Computed values

MnPtPd$_2$Ni$_4$ (P4mm) / PET-OMat-S (machine-learned potential) / mean atomic volume: 12.9 A^3/atom
ordered Hg$_{0.5}$Mg$_{0.5}$S (Cm) / r2SCAN meta-GGA / calculated smallest direct gap: 1.304 eV
Y$_3$Sc$_2$Al$_3$N$_8$ (Cm) / DFT (PBEsol) / calculated E$_g$: 0.44 eV
WN (tungsten mononitride) (P6$_3$/mmc) / PET-OMAD-S (machine-learned potential) / energy relative to the I4/mmm phase: -80.56 meV atom⁻¹
InGaSbAs (Pmm2) / PET-MAD-S 1.6 (machine-learned potential) / mean atomic volume: 28.6 A^3/atom
Nb (niobium) (Im$\bar{3}$m) / DFT (PBEsol) / mean atomic volume: 17.4 A^3/atom; vs measured: volume = 17.98 Å³/atom (diffraction)
PtS$_2$ (platinum disulfide) (P$\bar{3}$m1) / PBE+D3(BJ) / mean atomic volume: 17.2 A^3/atom; vs measured: volume = 18.26 Å³/atom (diffraction)
L10 NiZn (P4/mmm) / PET-OMAD-S (machine-learned potential) / lowest ω$_{opt}$(Γ) (< 0 if imaginary): 219.8 cm-1
BiSb$_3$S$_6$, freestanding sheet / DFT (PBE) / average nearest-neighbour interatomic distance: 2.575 angstrom / thickness between the outermost atoms: 6.599 angstrom / a-axis lattice constant: 3.909 angstrom / b-axis length: 7.266 angstrom / first-shell ⟨d⟩ at the S site: 2.857 angstrom
Mg2MnAs2O9 (I4cm) / r2SCAN meta-GGA / maximum local spin moment: 2.490 μB
ordered CuS$_{0.5}$Se$_{0.5}$ (P3m1), biaxially strained by +2% in the (0001) plane, cell otherwise fixed / DFT (PBEsol) / average nearest-neighbour interatomic distance: 2.297 angstrom / minimum distance from Se to its nearest neighbors: 2.269 angstrom / distance from Se to its farthest first-shell neighbor: 2.404 angstrom
ScInGa$_2$O$_6$ (R3), ordered, space group R3, 46% unlike pairs / MACE-MPA-0 (machine-learned potential) / energy relative to the R3 ordering with 54% unlike pairs: 9.618 meV atom⁻¹